DFT results

With GGA-PBEsol, we obtain for Al1 In1 Sb2 in #115 a lattice constant a of 4.484 Å, a lattice constant c of 6.332 Å, a density of 5.025 g/cm³, a mean distance to the nearest neighbour of 2.716 Å, a shortest distance from Al to its first shell of neighbours of 2.687 Å and a longest distance from Al to its first shell of neighbours of 2.687 Å.
Measurements on unstrained MoN (hexagonal) find a density of 9.2 g/cm³ (298 K). With GGA-PBE, we obtain for NiAs-type MoN in P63/mmc (-2.4% uniaxial strain along [0001]) a lattice constant a of 2.877 Å, a lattice constant c of 5.537 Å, a density of 9.198 g/cm³, a mean distance to the nearest neighbour of 2.162 Å, a shortest distance from Mo to its first shell of neighbours of 2.162 Å and a longest distance from Mo to its first shell of neighbours of 2.162 Å.
With GGA-PBEsol, we obtain for HfZrGe2O8 in I-4 a lattice constant a of 4.860 Å, a lattice constant c of 10.50 Å, a density of 7.269 g/cm³, a mean distance to the nearest neighbour of 1.839 Å, a shortest distance from Zr to its first shell of neighbours of 2.135 Å and a longest distance from Zr to its first shell of neighbours of 2.257 Å.
Calculations on CdZnSSe in P3m1 with GGA-PBE yield a lattice constant a of 4.092 Å, a lattice constant c of 6.836 Å, a density of 4.839 g/cm³ and a mean distance to the nearest neighbour of 2.487 Å.
Calculations on Cu3Al in P4/mmm (-4.5% uniaxial strain along [001]) with GGA-PBE yield a lattice constant a of 3.756 Å, a lattice constant c of 3.577 Å, a density of 7.161 g/cm³, a mean distance to the nearest neighbour of 2.593 Å, a shortest distance from Al to its first shell of neighbours of 2.593 Å and a longest distance from Al to its first shell of neighbours of 2.656 Å.
Calculations on Li2 Nb1 O6 Ta1 in #146 (uniaxial strain ∥ [11-20]: -1.5%) with GGA-PBEsol yield a lattice constant a of 5.130 Å, a lattice constant c of 13.85 Å, a density of 6.112 g/cm³, a mean distance to the nearest neighbour of 1.922 Å, a shortest distance from O to its first shell of neighbours of 1.888 Å and a longest distance from O to its first shell of neighbours of 2.283 Å.
With PBE+D3(BJ), we obtain for Mo2 S1 Se2 Te1 in #8 a lattice constant a of 26.32 Å, a lattice constant b of 3.296 Å, a lattice constant c of 5.704 Å, a density of 7.005 g/cm³, a mean distance to the nearest neighbour of 2.520 Å and a β of the conventional cell of 102.5 °.
With GGA-PBEsol, we obtain for Pb1 Se8 Sn3 in #65 a lattice constant a of 9.088 Å, a lattice constant b of 9.172 Å, a lattice constant c of 8.112 Å, a density of 5.870 g/cm³ and a mean distance to the nearest neighbour of 2.683 Å.
In experiments on PtZn (P4/mmm) at ambient pressure, a = 2.864, c = 3.51 Å (diffraction). Calculations on L10 PtZn in #123 (pressure: 9 GPa) with GGA-PBE yield a lattice constant a of 2.838 Å, a lattice constant c of 3.467 Å, a density of 15.48 g/cm³, a mean distance to the nearest neighbour of 2.652 Å, a shortest distance from Zn to its first shell of neighbours of 2.652 Å and a longest distance from Zn to its first shell of neighbours of 2.838 Å.
Calculations on HfNbTi2Si4 in Pmm2 (at 12 GPa) with GGA-PBE yield a lattice constant a of 3.588 Å, a lattice constant b of 7.525 Å, a lattice constant c of 4.302 Å, a density of 6.854 g/cm³, a mean distance to the nearest neighbour of 2.588 Å and a shortest distance from Ti to its first shell of neighbours of 2.578 Å.
With GGA-PBEsol, we obtain for As1 Ca1 I1 Mg1 in #25 ((001)-plane biaxial strain: +1%) a lattice constant a of 4.544 Å, a lattice constant b of 4.761 Å, a lattice constant c of 6.652 Å, a density of 3.072 g/cm³, a mean distance to the nearest neighbour of 2.727 Å and a shortest distance from I to its first shell of neighbours of 3.064 Å.
Calculations on a sheet of PbSe with GGA-PBEsol yield a lattice constant a of 4.325 Å, a mean distance to the nearest neighbour of 2.795 Å, a height between the outermost atoms of 2.852 Å, a shortest distance from Se to its first shell of neighbours of 2.795 Å and a longest distance from Se to its first shell of neighbours of 3.059 Å.
In the lab, Mn4C (Pm-3m) shows a = 3.873 Å (X-ray powder diffraction). Calculations on perovskite-type Mn4C with GGA-PBE (remark: doubtful) yield a lattice constant a of 3.772 Å, a density of 7.169 g/cm³, a mean distance to the nearest neighbour of 2.042 Å, a shortest distance from Mn to its first shell of neighbours of 1.886 Å and a longest distance from Mn to its first shell of neighbours of 2.667 Å.
With GGA-PBE, we obtain for As4 Ga1 In3 in #38 (pressure: 4 GPa) a lattice constant a of 4.201 Å, a lattice constant b of 8.420 Å, a lattice constant c of 11.90 Å, a density of 5.630 g/cm³, a mean distance to the nearest neighbour of 2.533 Å and a shortest distance from In to its first shell of neighbours of 2.585 Å.
With GGA-PBE, we obtain for C5 Ti2 V2 W1 in #160 ((0001)-plane biaxial strain: +2.4%) a lattice constant a of 3.093 Å, a lattice constant c of 36.51 Å, a density of 7.271 g/cm³, a mean distance to the nearest neighbour of 2.151 Å, a shortest distance from C to its first shell of neighbours of 2.101 Å and a longest distance from C to its first shell of neighbours of 2.190 Å.
Calculations on Y3C2Br in P-3m1 (-1.5% biaxial strain in the (0001) plane) with LDA yield a lattice constant a of 3.562 Å, a lattice constant c of 9.876 Å, a density of 5.670 g/cm³, a mean distance to the nearest neighbour of 2.503 Å, a shortest distance from Br to its first shell of neighbours of 3.045 Å and a longest distance from Br to its first shell of neighbours of 3.045 Å.